First-principles data

When hexagonal TiBiS2 (P-6m2, No. 187) is calculated with TM, the density of states within about 0.2 eV of the Fermi energy is 0.490 states/eV per atom, the Fermi velocity averaged over the Fermi surface is 4.916 10⁵ m/s, the spin polarization near the Fermi level is -7.66 % and the maximum local spin moment is 0.504 μ_B.
We ran HSE on tetragonal ZrVAu (P4/nmm, No. 129) (under an applied pressure of 2.5 GPa) and found that its density of states within about 0.2 eV of the Fermi energy is 0.698 states/eV per atom.
We ran r²SCAN on CeCuOS (P4/nmm) and found that its density of states within about 0.2 eV of the Fermi energy is 0.533 states/eV per atom, its spin polarization near the Fermi level is 99.94 % and its maximum local spin moment is 0.895 μ_B.
We ran r²SCAN on YCo2Si2 (I4/mmm) and found that its density of states within about 0.2 eV of the Fermi energy is 0.456 states/eV per atom, its intraband plasma frequency ωp (isotropic average) is 4.072 eV, its basal-plane Drude plasma energy ħω_p is 3.432 eV, its ωp ∥ c is 5.117 eV, its orientation-averaged ρλ product is 14.97 10⁻¹⁶ Ω m² and its product of resistivity and electron mean free path in the ab plane is 18.38 10⁻¹⁶ Ω m².
When orthorhombic Sc3As2S (Immm, No. 71) (under an applied pressure of 10 GPa) is calculated with r²SCAN, the density of states within about 0.2 eV of the Fermi energy is 0.261 states/eV per atom.
We ran HSE on RuNiGe (P4/nmm) and found that its density of states within about 0.2 eV of the Fermi energy is 0.160 states/eV per atom, its spin polarization near the Fermi level is -46.88 % and its maximum local spin moment is 1.339 μ_B.
We ran AM05 on tetragonal Y5Te (P4/mmm, No. 123) and found that its density of states within about 0.2 eV of the Fermi energy is 1.459 states/eV per atom.
We ran r²SCAN on CrC (Fm-3m) (-1.6% biaxial strain in the (110) plane) and found that its density of states within about 0.2 eV of the Fermi energy is 0.507 states/eV per atom, its Fermi velocity averaged over the Fermi surface is 2.698 10⁵ m/s, its spin polarization near the Fermi level is 72.54 %, its maximum local spin moment is 1.970 μ_B, its E_strained − E_unstrained is 6.632 meV/atom and its ⟨σ∥⟩ (tension positive) is -7.867 GPa.
When trigonal Hf2O (P-3m1, No. 164) is calculated with N12, the density of states within about 0.2 eV of the Fermi energy is 0.250 states/eV per atom and the Fermi velocity averaged over the Fermi surface is 6.348 10⁵ m/s.
We ran r²SCAN+SOC on orthorhombic Ti2In (Cmcm, No. 63) and found that its density of states within about 0.2 eV of the Fermi energy is 0.857 states/eV per atom.
We ran optB88-vdW on Ta2Pd (I4/mcm) and found that its density of states within about 0.2 eV of the Fermi energy is 1.001 states/eV per atom and its E − E(P4/nmm) is 179.3 meV/atom.
When orthorhombic Sc2Cd (Cmcm, No. 63) (with the lattice vectors of Sc2Zn) is calculated with vdW-DF-cx, the density of states within about 0.2 eV of the Fermi energy is 1.116 states/eV per atom.
We ran r²SCAN on face-centered tetragonal In (+1.6% strain along the [110] axis, no transverse cell relaxation) and found that its density of states within about 0.2 eV of the Fermi energy is 0.410 states/eV per atom, its Fermi velocity averaged over the Fermi surface is 16.33 10⁵ m/s, its intraband plasma frequency ωp (isotropic average) is 10.45 eV, its orientation-averaged ρλ product is 7.624 10⁻¹⁶ Ω m², its E_strained − E_unstrained is 1.521 meV/atom and its uniaxial stress (tension positive) is 1.038 GPa. As measured, unstrained In (I4/mmm) has a plasma energy of 10.9 eV (unrestricted Drude plus two-Lorentz fit).
We ran HSE on rhombohedral Cu2Zn3 (R-3m, No. 166) (with the lattice vectors of Pd2Zn3) and found that its density of states within about 0.2 eV of the Fermi energy is 0.205 states/eV per atom.
When tetragonal Sc2ZrAg3 (P4/mmm, No. 123) is calculated with LDA, the density of states within about 0.2 eV of the Fermi energy is 1.012 states/eV per atom.
We ran PBEsol+SOC on orthorhombic VIr ([100] axis strained uniaxially by -1.5%) (remark: doubtful: the average over energy may be far from the value at the Fermi level itself, and can even change the other way) and found that its density of states within about 0.2 eV of the Fermi energy is 0.678 states/eV per atom.